Simulation summary

We ran r2SCAN on the (10-12) face of yttrium bismuth selenide Y2BiSe (space group P6_3/mmc, no. 194) and found that its specific surface energy is 0.78 J/m^2.
When AlTiS3 (space group Cm) is calculated with r²SCAN+rVV10 (remark: the magnetic order is undecided), the net magnetization is 0.05 μ_B/atom.
When the (130) face of niobium chromium carbide NbCr2C2 (space group Cmcm, no. 63) is calculated with r2SCAN, the vacuum work function is 3.98 eV.
We ran r2SCAN on Mg4In2O6(O2) (space group Cm) and found that its net magnetization is 0.00 μ_B/atom.
When the sodium silver iron sulfide NaAg2Fe5S9 (space group P2_1, no. 4) is calculated with r2SCAN, the atomic volume is 21.6 Å3/atom.
When BaSO4 (space group I4_1/amd, no. 141) is calculated with r2SCAN, the net magnetization is 0.00 μ_B/atom.
We ran HSE06 on the yttrium niobium oxide YNbO4 (space group P2/c, no. 13) and found that its computed VBM–CBM gap is 4.98 eV. In experiments on YNbO4 (monoclinic fergusonite, C2/c), the band gap is 4.56 eV (powder, 300 K, diffuse reflectance).
When LuGa4 intermetallic (space group I4/mmm, no. 139) is calculated with r2SCAN, the net magnetization is 0.00 μ_B/atom.
When Bi3O2SeSCl (space group I4mm, no. 107) is calculated with r²SCAN+rVV10, the enthalpy of formation is -1.04 eV atom⁻¹.
We ran r2SCAN on the tantalum niobium carbide Ta4Nb2C5 (space group C2/m, no. 12) and found that its modulus of elasticity in shear is 179 GPa and its modulus of elasticity is 440 GPa.
When the calcium nickel tin nitride CaNiSnN2 (space group Pm, no. 6) is calculated with r2SCAN (remark: the magnetic order is undecided), the net magnetization is 0.13 μ_B/atom.
When BiAg2IO6 (space group R-3, no. 148) is calculated with r²SCAN+rVV10, the enthalpy of formation is -0.57 eV atom⁻¹.
When HfSe2 (space group R-3m) (no spin) is calculated with r²SCAN+rVV10, the enthalpy of formation is -1.54 eV atom⁻¹.
When the sodium nickel aluminum oxide Na10Ni7Al12O36 (space group C2/m, no. 12) is calculated with r2SCAN, the enthalpy of formation is -2.29 eV atom⁻¹.
When the copper nickel oxide Cu2NiO3 (space group P-1, no. 2) is calculated with r²SCAN+U, the maximum on-site magnetic moment is 1.66 μ_B, the volume magnetization μ0M is 0.00 T and the ferromagnetic stabilization energy relative to the lowest competing magnetic order is -44 meV per magnetic atom.
We ran r2SCAN on the sodium lead promethium oxide NaPb3PmO5 (space group P2_1/m, no. 11) and found that its crystal density is 7.56 g/cm³ and its formation energy with respect to competing phases is 33 meV per atom.